Bi$_{12}$HfO$_{20}$ (I23, No. 197), (001) in-plane biaxial strain of +2.4% / DFT-PBEsol / average electron effective mass 0.51 mₑ
Ge2ZnO2Cl2 (C2/m) / DFT (r2SCAN) / average electron effective mass 0.64 mₑ
Ca$_{2}$CdPSb (Cmc2$_{1}$, No. 36), uniaxial [100] strain of -0.5% / DFT (r2SCAN) (remark: doubtful) / average electron effective mass 0.31 mₑ
CaZrPb$_{2}$O$_{6}$ (P4mm, No. 99) / LDA+U / average electron effective mass 0.31 mₑ
CsLaSeTe (R3m, No. 160) / DFT-PBEsol / average electron effective mass 0.53 mₑ
tetragonal tungsten bronze K$_{3}$Li$_{2}$Nb$_{5}$O$_{15}$ (P4/mbm, No. 127), (110)-plane biaxial strain: +3%, cell clamped out of plane / DFT-PBEsol / average electron effective mass 0.50 mₑ
C (C2/m), +1% uniaxial strain along [100], other dimensions held / hybrid DFT (HSE06) / average electron effective mass 0.43 mₑ; vs experiment: unstrained C (diamond, Fd-3m): electron mass 0.386 m_e (single crystal, conductivity, time-resolved cyclotron resonance)
InBi$_{3}$STe$_{5}$ (Cm, No. 8) / BEEF-vdW (remark: doubtful) / average electron effective mass 0.21 mₑ
Ba$_{4}$CdO$_{5}$ (I4/m, No. 87), in the Ba$_{4}$SrO$_{5}$ lattice / hybrid DFT (HSE06) / average electron effective mass 0.39 mₑ
C$_{9}$H$_{6}$AuClN$_{3}$PS$_{3}$ (P-1, No. 2), external pressure of 4 GPa / M11-L (remark: doubtful) / average electron effective mass 4.48 mₑ
HfZrGeO$_{6}$ (P3m1, No. 156) / r2SCAN+rVV10 / average electron effective mass 1.24 mₑ
bismuth oxyselenide (Bi$_{2}$O$_{2}$Se) (I4/mmm, No. 139), uniaxial [100] strain of +0.75% / PBEsol+D3(BJ) (remark: doubtful: the result may have an error that comes from the set-up or the analysis) / average electron effective mass 0.16 mₑ; vs experiment: unstrained Bi2O2Se (I4/mmm): electron mass 0.37 m_e (along c)
In$_{4}$PAs$_{3}$ (Amm2, No. 38) / rSCAN (remark: doubtful: the gap is so narrow that the bands may be inverted) / average electron effective mass 0.02 mₑ
Zr$_{2}$N$_{2}$O (I4/mmm, No. 139), (100) in-plane biaxial strain of +1% / GLLB-SC (remark: doubtful) / average electron effective mass 0.44 mₑ
C$_{4}$Se$_{6}$ (P2$_{1}$/c, No. 14) / rVV10 (remark: doubtful) / average electron effective mass 1.37 mₑ
C$_{18}$H$_{10}$Cl$_{2}$O$_{2}$S$_{2}$ (P-1, No. 2), external pressure of 2 GPa / r2SCAN+D4 (remark: doubtful) / average electron effective mass 4.74 mₑ
Al$_{4}$SeS$_{3}$ (Cm, No. 8) / rev-vdW-DF2 (remark: doubtful) / average electron effective mass 0.45 mₑ
BeMg3S2Se2 (R3m), -0.75% biaxial strain in the (10-10) plane / rSCAN / average electron effective mass 0.27 mₑ
Sb2SeO6 (Ccce) / DFT (r2SCAN) / average electron effective mass 0.59 mₑ
C$_{6}$H$_{8}$Tl$_{2}$O$_{4}$ (P-1, No. 2) / r2SCAN+D3(BJ) / average electron effective mass 0.66 mₑ
Bi$_{2}$YInO$_{6}$ (Pc, No. 7), (001) in-plane biaxial strain of +2.4% / DFT (r2SCAN) (remark: doubtful) / average electron effective mass 0.68 mₑ
C$_{10}$H$_{6}$Cl$_{2}$N$_{2}$S$_{2}$ (P-1, No. 2), external pressure of 2 GPa / PBEsol+D3(BJ) / average electron effective mass 0.87 mₑ
Be$_{2}$GeSiSb$_{4}$ (I-4, No. 82) / TASK / average electron effective mass 0.27 mₑ
Nb$_{4}$Co$_{4}$SiGe$_{3}$ (P-43m, No. 215) / DFT-PBEsol / average electron effective mass 0.23 mₑ